Crystal	Space group	Case	Theory	Remark	Result	lab value
SiMoN2	P3m1, #156	-	DFT (PBEsol)	-	DOS within ~0.4 eV of EF 0.132 states/eV per atom	-
vanadium disulfide	P-3m1, #164	-	PBE+D3(BJ)	-	a 3.140 angstrom; c-axis lattice parameter 5.608 angstrom; density 3.990 g/cm³; mean NN distance 2.332 angstrom; average interlayer distance d 5.608 angstrom	a = 3.231, c = 5.709 Å (powder, 5 K, synchrotron X-ray diffraction)
B27 titanium monosilicide	-	(0 0 1) slab, film 7.4 angstroms in thickness	DFT (PBEsol)	-	DOS within ~0.2 eV of EF 1.070 states/eV per atom	-
Mg2CdZn3O6	P3m1	N substituting for O (site 5 of 6), 1 in 18	DFT-LDA	doubtful: it includes the strain energy of another functional's geometry	ΔE_sub 4.27 eV	-
rock-salt silver(I) iodide	-	(1 1 0) slab, film 12.7 angstroms in thickness	DFT-LDA	-	conduction band minimum below the vacuum level 4.39 eV	-
Zn2GaAl3O8	R-3m, #166	-	PBE+U	-	computed widest DOS gap near the Fermi level EF 3.639 eV; computed HOMO-LUMO gap 3.639 eV	-
GeCSi4	P-1, #2	(1 1 0) slab, film 9.2 angstroms in thickness	WC	-	WF 4.58 eV	-
CaCuO2	P4/mmm	neutral O vacancy, 32-atom cell	DFT (PBEsol)	-	DOS within ~0.4 eV of EF 0.173 states/eV per atom	-
MoReSe4	C2/m, #12	-	PBE+D3(BJ)	-	average interlayer distance d 6.380 angstrom	-
MoSeTe	Pm	sheet, 2 layers	rSCAN	doubtful	ionisation energy 5.11 eV	-
BaLa2HfO6	P21/c, #14	(0 0 1) slab, film 4.4 angstroms in thickness	WC	-	computed bandgap 2.08 eV	-
Y2TaNbO8	C2, #5	hafnium substitutional on yttrium (Hf_Y) (site 2 of 2), substituted fraction x = 1/4	rSCAN	-	total magnetization of the cell 1 Bohr magnetons; maximum atom-resolved spin moment 0.727 Bohr magnetons	-